Computed values

* CaCuO2 (space group P4/mmm): r²SCAN computed electronic band gap 0.00 eV [measured: band gap = 1.5 eV]
* hexagonal AlBaBO₃F₂ (space group P-62c), -1% isotropic strain within the (0001) plane: PBEsol computed electronic band gap 6.30 eV [measured: unstrained AlBaBO3F2 (P-62c): optical gap = 7.52 eV (UV absorption edge)]
* monoclinic Al₃GaIn₂N₆ (space group Cm): MS2 computed electronic band gap 1.65 eV
* α-GeTe (space group R3m), -1.5% biaxial strain in the (11-20) plane: HSE06@PBE computed electronic band gap 0.39 eV [measured: unstrained GeTe (R3m): optical gap = 0.8 eV (crystalline, approximate absorption edge, probably Burstein-shifted above the true gap)]
* orthorhombic CoSc₃C₄ (space group Immm), -1% isotropic strain within the (001) plane: PBE computed electronic band gap 0.00 eV [measured: unstrained CoSc3C4 (Immm): band gap = 0 eV (a metal, no gap)]
* wurtzite zinc(II) oxide (space group P6₃mc): PBE0@PBE computed electronic band gap 3.31 eV [measured: band gap = 3.37 eV (300 K)]
* CdZnO2 (space group R3m), +1% biaxial strain in the (0001) plane: PBEsol0 computed electronic band gap 1.94 eV
* rhombohedral ordered Ba₀.₅Sr₀.₅TiO₃ (space group R3m): HSEsol computed electronic band gap 3.51 eV [measured: Ba0.5Sr0.5TiO3 (alloy, Pm-3m): optical gap = 3.05 eV (film, spin-coated at 5500 rpm on Si(100), annealed 850 C, reflectance Tauc plot)]